Simulation summary

At the GGA-PBE level, HfSn3O8 (C2/m) (+1.6% biaxial strain in the (001) plane) shows an effective mass of electrons of 0.26 m0.
According to PBE0, Pb4S3Se (R-3m) has a theoretical minimum direct band gap of 1.506 eV.
At the PBEsol+D3(BJ) level, ZnSiCl6 (P-3) (remark: doubtful) shows a hole effective mass (harmonic mean over directions) of 3.545 m0.
At the GGA-PBE level, SrScCu10 (P6/mmm) (at 4 GPa) shows a density of states within about 0.4 eV of the Fermi energy of 0.496 states/eV per atom.
According to GGA-PBE, CeZrNi4 (F-43m) has a density of states within about 0.2 eV of the Fermi energy of 1.485 states/eV per atom.
According to mBJ, Ba2TiSnO6 (Fm-3m) (remark: doubtful) has a hole effective mass (harmonic mean over directions) of 1.252 m0.
According to GGA-PBEsol, HgBe3S2Te2 (P3m1) has a ρ_calc of 5.421 g/cm3, an avg. NN distance rNN of 2.291 Å, a cell length a of 3.440 Å, a cell parameter along the c axis of 16.35 Å and a mean Be-site bond distance (CN = 4) of 2.237 Å.
At the r²SCAN level, In4N3Cl3 (Cm) (+0.5% biaxial strain in the (001) plane) shows a theoretical minimum direct band gap of 0.602 eV.
According to HSE06, CdZn4Se5 (I-4m2) has a theoretical VBM–CBM gap of 2.03 eV. Experimentally, Cd0.2Zn0.8Se (alloy, zincblende, F-43m) has a band gap of 2.37 eV (film, 300 K, spectroscopic ellipsometry).
According to GGA-PBEsol, PbRuO2S (P4/mmm) has an E_form of -0.70 eV atom⁻¹.
According to r²SCAN, Cu2FeH6 (Fm-3m) has a density of states within about 0.2 eV of the Fermi energy of 0.393 states/eV per atom, a spin polarization near the Fermi level of -71.03 % and a largest single-site spin moment (m_max) of 1.364 Bohr magnetons.
At the SevenNet-l3i5 (machine-learned potential) level, Pb5Bi (R32) shows an atomic volume of 32.0 A^3/atom.
At the MACE-MPA-0 (machine-learned potential) level, L12 Fe3Ga (Pm-3m) (+0.75% biaxial strain in the (001) plane) shows an atomic volume of 12.3 A^3/atom. When unstrained Fe3Ga (Pm-3m) is measured, the volume is 12.45 Å³/atom (diffraction).
According to r²SCAN, Sr2Co3O5 (C2/m) has a largest single-site spin moment (m_max) of 2.520 Bohr magnetons.
At the PET-MAD-S 1.6 (machine-learned potential) level, ε-CoSi (remark: without LO-TO splitting) shows a highest phonon wavenumber at q = 0 (without LO–TO splitting) of 440 cm⁻¹. In the lab, it shows a highest zone-centre phonon of 420 cm⁻¹ (single crystal, infrared reflectivity).
At the PET-OMAD-S (machine-learned potential) level, MgCd5Se3Te3 (P3m1) (+0.5% uniaxial strain along [0001]) shows an atomic volume of 31.0 A^3/atom.
According to GGA-PBE, Pd2AuIn (Fm-3m) (remark: doubtful: it includes the strain energy of another functional's geometry) has an E_form of -0.34 eV atom⁻¹.
According to GGA-PBE, Rb2Pd3Te4 (Fddd) (+3% uniaxial strain along [100]) has a hole effective mass (harmonic mean over directions) of 0.762 m0, an E(ε) − E(0) of 1.739 meV/atom and a σ (uniaxial, tension positive) of 0.580 GPa.
According to r2SCAN+SOC, InAl2As2Sb (P3m1) has an atomic volume of 26.7 A^3/atom.
According to GGA-PBEsol, BaPbTi2O6 (Pm) (-0.5% biaxial strain in the (001) plane) has an atomic volume of 12.5 A^3/atom.
According to r²SCAN, SrCaO2 (R-3m) has an atomic volume of 15.4 A^3/atom.
At the PET-OMAD-S (machine-learned potential) level, a sheet of TlBr (+0.8% biaxial strain in its plane) (remark: without LO-TO splitting) shows a highest phonon wavenumber at q = 0 (without LO–TO splitting) of 109 cm⁻¹.
According to GGA-PBE, Pb3Se2Te (P-3m1) has an atomic volume of 31.8 A^3/atom.
According to r²SCAN, La4CuCrO8 (P4/mmm) has a largest single-site spin moment (m_max) of 3.460 Bohr magnetons.